First-principles data

Na2LiTaS4 [P-42m] / PET-OMat-S+D3(BJ) (machine-learned potential) / elastic constant C44 0.96 GPa / Poisson's ratio (Hill average) 0.351 / longitudinal speed of sound in a polycrystal 2.621 km/s / transverse speed of sound in a polycrystal 1.256 km/s / elastic Debye temperature 129.8 K
Bi2OS2 [Cmc21] / DFT-r2SCAN / computed band gap 1.7 eV; vs experiment: Bi2OS2 (tetragonal layered, CeOBiS2 type, P4/nmm): band gap = 0.99 eV (powder, diffuse reflectance)
NbB [Pnma] / DFT-PBEsol / density of states within about 0.2 eV of the Fermi level 0.218 states/eV per atom / shear modulus (Hill average) 211.1 GPa / Young's modulus (Hill average) 505.6 GPa / Poisson's ratio (Hill average) 0.198 / longitudinal speed of sound in a polycrystal 8.545 km/s / transverse speed of sound in a polycrystal 5.245 km/s
Rb3CdH5 [I4/mcm] / DFT-PBEsol / mean electron effective mass 0.54 m_e
SrCO3 [R3m], -1.5% biaxial strain in the (11-20) plane / DD-r2SCANH / computed band gap 8.3 eV
Mg2CdZnO4 [I-42m] / AM05 / hole mass (harmonic mean over directions) 0.685 m_e / shear modulus (Hill average) 36.00 GPa / Young's modulus (Hill average) 98.21 GPa / elastic constant C11 148.4 GPa / elastic constant C12 111.0 GPa
LuCuGe [P63/mmc] / BEEF-vdW / density of states within about 0.2 eV of the Fermi level 0.260 states/eV per atom
GaAl4Sb3As2 [R3m] / DFT-r2SCAN / density 4.295 g/cm³ / mean distance to the nearest neighbour 2.553 Å / lattice constant a 4.231 Å / lattice constant c 51.84 Å / mean distance from the Sb site to its 4 nearest neighbours 2.635 Å
fluorite-type PtAl2 [Fm-3m], -3.6% uniaxial strain along [001] / DFT (LDA) / density of states within about 0.2 eV of the Fermi level 0.388 states/eV per atom / mean Fermi velocity 9.864 10⁵ m/s / energy relative to the unstrained cell 7.306 meV/atom / uniaxial stress, positive in tension -3.943 GPa
ZrAuIn [F-43m] / DFT-r2SCAN / formation energy -0.6 eV/atom
PdPbF6 [R-3], -2% biaxial strain in the (0001) plane / PET-MAD-S 1.6+D3(BJ) (machine-learned potential) / lowest optical phonon at the zone centre (negative if imaginary) 85.69 cm⁻¹
YMg5Pd3Zn3 [Imm2] / DFT-r2SCAN / formation energy -0.4 eV/atom